HfGeTe4 (Cmc21): theory against experiment

Volume
- calculated, r2SCAN+rVV10: 29.66 Å³/atom
- calculated, PBE+D3(BJ): 27.98 Å³/atom
- calculated, PBE: 31.88 Å³/atom
- calculated, PBEsol: 28.29 Å³/atom
- calculated, r2SCAN+D4: 30.1 Å³/atom
- calculated, PET-MAD-S 1.6 (machine-learned potential): 30.79 Å³/atom
- calculated, vdW-DF-cx: 28.48 Å³/atom
- calculated, vdW-DF3-opt2: 29.09 Å³/atom
- calculated, r²SCAN: 31.04 Å³/atom
- calculated, HSE06+D3: 27.2 Å³/atom
- calculated, LDA: 27.36 Å³/atom
- calculated, rev-vdW-DF2: 29.39 Å³/atom
- calculated, PET-OMAD-S (machine-learned potential): 28.33 Å³/atom
- calculated, PET-OMat-S (machine-learned potential): 30.98 Å³/atom
- experiment: 29.03 Å³/atom (290 K, diffraction)

Highest zone-center phonon (calculated without LO-TO splitting)
- calculated, r2SCAN+rVV10: 229 cm⁻¹
- experiment: 229.3 cm⁻¹ (single crystal, polarized Raman)

Density
- calculated, HSE06+D3: 7.75 g/cm³
- calculated, PBE+D3(BJ): 7.527 g/cm³
- calculated, vdW-DF3-opt2: 7.24 g/cm³
- calculated, r2SCAN+D4: 7 g/cm³
- calculated, PBE: 6.59 g/cm³
- calculated, r2SCAN+rVV10: 7.1 g/cm³
- calculated, PBEsol: 7.451 g/cm³
- calculated, r²SCAN: 6.791 g/cm³
- calculated, rev-vdW-DF2: 7.17 g/cm³
- calculated, vdW-DF-cx: 7.4 g/cm³
- experiment: 7.35 g/cm³ (orthorhombic, 113 K, X-ray density)

Band gap
- calculated, QSGW: 0.83 eV
- calculated, LDA: 0.16 eV
- calculated, vdW-DF-cx: 0.16 eV
- calculated, vdW-DF3-opt2: 0.20 eV
- calculated, mBJ: 0.60 eV
- calculated, G0W0@r2SCAN: 0.68 eV
- calculated, GLLB-SC: 0.53 eV
- calculated, PBE+D3(BJ): 0.16 eV
- calculated, HSE06: 0.78 eV
- calculated, r²SCAN: 0.61 eV
- calculated, PBE: 0.43 eV
- calculated, derived from G0W0@r2SCAN: 0.85 eV
- calculated, GW (G0W0@r2SCAN): 0.84 eV
- calculated, PBEsol: 0.17 eV
- experiment: 0.6 eV (optical gap, assuming an indirect gap, at room temperature, from a Tauc plot of absorption)